{"formula": "Sr3Mg2Cu2As4", "sg": "P-3m1", "xc": "PET-OMat-S+D3(BJ) (machine-learned potential)", "G_VRH [GPa]": 42.04, "isotropic Young's modulus in the Voigt–Reuss–Hill (VRH) scheme [GPa]": 101.3, "stiffness matrix element C11 [GPa]": 125.1, "stiffness matrix element C12 [GPa]": 33.96, "stiffness matrix element C13 [GPa]": 28.82, "stiffness matrix element C33 [GPa]": 88.27}
{"formula": "Ba2LaRuO6", "sg": "R-3", "case": "neutral Co interstitial, 30-atom cell", "xc": "HSE12s", "remark": "not the ground state", "calculated largest gap near EF [eV]": 1.476, "calculated ε(lowest unoccupied) − ε(highest occupied) [eV]": 0.000, "net spin magnetization integrated over the cell [Bohr magnetons]": 8, "largest single-site spin moment (m_max) [Bohr magnetons]": 1.677}
{"formula": "Mo2NbS2Se4", "sg": "Cm", "xc": "r²SCAN+D3(BJ)", "ΔHf [eV/atom]": -0.9}
{"formula": "PtFe4Hf", "sg": "F-43m", "case": "Ti at the Hf position, 1 out of 4", "xc": "PBEsol", "remark": "doubtful", "ΔE_sub [eV]": 0.3}
{"formula": "NiIr9Fe2", "sg": "P4/mmm", "case": "Mn at the Ni position, 1 out of 4", "xc": "PBEsol+DMFT", "max. long-lived d moment (PM state) [Bohr magnetons]": 0.871, "instantaneous d-shell moment (maximum over sites) [Bohr magnetons]": 2.285}
{"formula": "cubic perovskite SrSiO3", "case": "H at the O position, 1 out of 24", "xc": "LDA", "net spin magnetization integrated over the cell [Bohr magnetons]": 0.973, "largest single-site spin moment (m_max) [Bohr magnetons]": 0.340}
{"formula": "cubic Zn3N2", "case": "Cd at the Zn position, 1 out of 24", "xc": "HSE06", "calculated largest gap near EF [eV]": 0.814, "calculated ε(lowest unoccupied) − ε(highest occupied) [eV]": 0.814, "measured": "Zn3N2 (cubic anti-bixbyite, Ia-3): band gap 1.2 eV (film, optical transmittance and reflectance)"}
{"formula": "AuNiPd2", "sg": "P4/mmm", "xc": "EAM (force field)", "G_VRH [GPa]": 41.00, "isotropic Young's modulus in the Voigt–Reuss–Hill (VRH) scheme [GPa]": 113.7, "stiffness matrix element C11 [GPa]": 232.5, "stiffness matrix element C12 [GPa]": 118.7, "stiffness matrix element C13 [GPa]": 154.1, "stiffness matrix element C33 [GPa]": 184.3}
{"formula": "CsClF6 (11-20) surface", "sg": "R-3", "case": "t_film = 3.9 Å", "xc": "r²SCAN+SOC", "electron affinity (EA) [eV]": 4.8}
{"formula": "ordered In0.5Al0.5P0.25As0.75", "sg": "P3m1", "case": "neutral P on the In site (site 2 of 2), 32-atom supercell, referenced to the pure elements", "xc": "HSE06", "energy of formation [eV]": 2.3}
{"formula": "Rh4MnTi5 (1 0 1) surface", "sg": "P4/mmm", "case": "t_film = 5.8 Å", "xc": "PBEsol", "electron work function [eV]": 3.9}
{"formula": "ZnRu5NiHf", "sg": "Amm2", "xc": "r2SCAN", "polycrystalline transverse sound velocity [km/s]": 2.419, "Debye temperature from elastic wave velocities [K]": 336.2}
{"formula": "Cu2NiBa (11-20) surface", "sg": "R-3m", "case": "t_film = 4.2 Å", "xc": "PBEsol", "surface formation energy [J/m2]": 1.1}
{"formula": "AlZnMg", "sg": "P-62m", "case": "Cd at the Mg position, x_Cd = 11.1%", "xc": "MS-PBEl", "DOS within ~0.4 eV of EF [states/eV per atom]": 0.327}
{"formula": "NbTe5", "sg": "Cmcm", "case": "Sb at the Nb position, 1 out of 6", "xc": "r²SCAN+D3(BJ)", "ΔE_sub [eV]": 2.2}
{"formula": "Ag4TeO5 (0 0 1) surface", "sg": "I4/m", "case": "t_film = 3.9 Å", "xc": "HSE06", "remark": "doubtful: this k-mesh is coarse for a metal", "electron affinity (EA) [eV]": 5.0}